Simulation summary

When CuPt-ordered InGaP2 (R3m) is calculated with r2SCAN, the energy relative to the P-4m2 structure is 12.69 meV/atom.
We ran optB86b-vdW on Mg1 Sb2 (I4_122) and found that its formation energy is -0.2 eV/atom.
When Cu2 Zn3 (R-3m) is calculated with HSE06, the volume is 13 Å³/atom.
We ran r²SCAN+SOC on Ag2 Ge1 La1 Sn1 (I4mm) and found that its volume is 23 Å³/atom.
We ran r2SCAN on As1 Ca1 Mg2 Sb1 (P3m1) and found that its calculated band gap is 1.4 eV.
We ran PBEsol on NbZrN (P4/nmm) and found that its volume is 14 Å³/atom.
We ran PET-OMat-S (machine-learned potential) on Lu2NiZnSi2 (Pmm2) and found that its bulk modulus is 88 GPa.
We ran LDA on CsCl-type CoSi (+6.75% [001]/[110] shear strain) and found that its lowest optical phonon at the zone centre (negative if imaginary) is 210.9 cm⁻¹.
We ran PET-MAD-S 1.6 (machine-learned potential) on Mg1 O3 Ti1 (C2/m) (remark: without LO-TO splitting) and found that its highest zone-center phonon frequency is 834 cm-1. In experiments on Mg1 O3 Ti1 (R-3), the highest zone-centre phonon is 714 cm⁻¹ (powder, 293 K, Raman spectroscopy).
We ran HSE06 on ordered Cd0.25Zn0.25Hg0.5S0.25Te0.75 (Amm2) (-2.4% (001) biaxial strain) and found that its calculated band gap is 0.6 eV.
We ran r2SCAN on Ni1 Si1 (P6_3/mmc) and found that its calculated band gap is 0.0 eV. Measurements on Ni1 Si1 (Pnma) find a band gap of 0 eV (metallic, no gap).
We ran r2SCAN on Cd1 Mg1 O3 Zn1 (P3m1) (uniaxial strain ε = +1.5% along [1-100]) and found that its volume is 13 Å³/atom.